Computed values

Cs2BaKrO2 (space group R-3m)
functional: HSE06
calculated least direct gap: 1.87 eV

α-PbO2-type SnO2 (space group Pbcn)
functional: HSE06
calculated least direct gap: 3.21 eV
experiment: SnO2 (Pbcn): band gap = 3.74 eV (film, optical transmission)